{"compound": "KNaMg2Ge4O10F2", "space_group": "No. 12", "method": "HSE06", "calculated E_g [eV]": 5.4}
{"compound": "NbV5N3", "space_group": "No. 8", "method": "LDA", "calculated E_g [eV]": 0.0}
{"compound": "AlBAs2", "space_group": "No. 115", "system": "ε_biax = +1.5% in the (001) plane", "method": "optB88-vdW", "calculated E_g [eV]": 0.8}
{"compound": "Rb2YSbTe4", "space_group": "No. 10", "method": "DSH", "calculated E_g [eV]": 1.9}
{"compound": "AuNiSn", "space_group": "No. 129", "system": "with the lattice vectors of CuNiSn", "method": "LDA", "calculated E_g [eV]": 0.0}
{"compound": "chalcopyrite MgSiN2", "space_group": "No. 122", "experiment": "MgSiN2 (wurtzite-type superstructure, orthorhombic, Pna21): band gap = 5.6 eV (powder, X-ray absorption and emission spectroscopy)", "method": "GW (G0W0@HSE06)", "calculated E_g [eV]": 5.3}
{"compound": "ZrTiS4", "space_group": "No. 164", "system": "(0001)-plane biaxial strain: -2.25%, cell clamped out of plane", "method": "HSE06+D3(BJ)", "calculated E_g [eV]": 0.9}
{"compound": "RbKCu2Se2", "space_group": "No. 164", "method": "SCAN", "calculated E_g [eV]": 0.5}
{"compound": "BaSr3O4", "space_group": "Pm-3m", "method": "HSE06", "calculated E_g [eV]": 3.9}
{"compound": "SrCaCd", "space_group": "No. 129", "method": "r2SCAN", "calculated E_g [eV]": 0.0}
{"compound": "AlBN2", "space_group": "No. 26", "system": "ε_biax = -1% in the (001) plane", "method": "HSE06", "calculated E_g [eV]": 5.6}
{"compound": "CuAu-ordered CuInSe2", "system": "ε_biax = +3% in the (001) plane", "experiment": "unstrained CuInSe2 (chalcopyrite, I-42d): band gap = 1.04 eV (300 K)", "method": "PBEsol", "calculated E_g [eV]": 0.0}
{"compound": "Rh4Sn3Pb5", "space_group": "P-43m", "system": "-1.2% uniaxial strain along [110]", "method": "AM05", "calculated E_g [eV]": 0.0}
{"compound": "Be3ZnSeTe3", "space_group": "No. 160", "method": "HSE06", "calculated E_g [eV]": 2.3}
{"compound": "HfZrCSe", "space_group": "No. 187", "method": "LDA", "calculated E_g [eV]": 0.0}
{"compound": "YMoN3", "space_group": "No. 11", "method": "HSE06", "calculated E_g [eV]": 2.3}